Computed values

CdSn₂Se₂Te [P3m1] (+3% biaxial strain in the (0001) plane) was studied in r²SCAN-L, where its volume equals 28 Å³/atom.
germanium oxide (GeO₂) [C2/m] was studied in SevenNet-0 (machine-learned potential), where its volume equals 10 Å³/atom. Experiment gives GeO2 (P42/mnm) a volume of 9.26 Å³/atom (diffraction).
Mn2VAl3 [P4/mmm] was studied in HSE06 (remark: doubtful), where its volume equals 15 Å³/atom.
Within r²SCAN, Pt₃Au₂ [R3̄m] is found to have a volume of 16 Å³/atom.
Within rVV10, silicon ditelluride (SiTe₂) [Ibam] (+0.75% biaxial strain in the (001) plane) is found to have a volume of 35 Å³/atom.
Within SG4, AuBe [P2₁3] is found to have a volume of 13 Å³/atom. When it is measured, the volume is 12.71 Å³/atom (diffraction).
Cd₂SnSe₃S [Cm] was studied in r²SCAN, where its volume equals 29 Å³/atom.
Within PBEsol, WAu₅ [R32] is found to have a volume of 17 Å³/atom.
Cu₄Sb [I4/m] was studied in r²SCAN, where its volume equals 14 Å³/atom.
Na₂Ag₂Al [Immm] was studied in PET-OMAD-S (machine-learned potential), where its volume equals 23 Å³/atom.
Within r²SCAN, Li₂ZnSiTe₄ [I4̄2m] is found to have a volume of 29 Å³/atom.
Within r²SCAN+D3(BJ)-ATM, Al2WO6 [P-31m] is found to have a volume of 9 Å³/atom.
Sn₂Si₅C [Cmm2] was studied in PET-MAD-S 1.6 (machine-learned potential), where its volume equals 20 Å³/atom.
Within PBEsol, Cs₄Au₃Ag [Pmm2] is found to have a volume of 39 Å³/atom.
Within rVV10, copper(I) dicyanamide (CuC₂N₃) [Cmcm] (+1% biaxial strain in the (001) plane) is found to have a volume of 14 Å³/atom.
Ta₃Mo₃Sb₂ [R32] was studied in TM, where its volume equals 17 Å³/atom.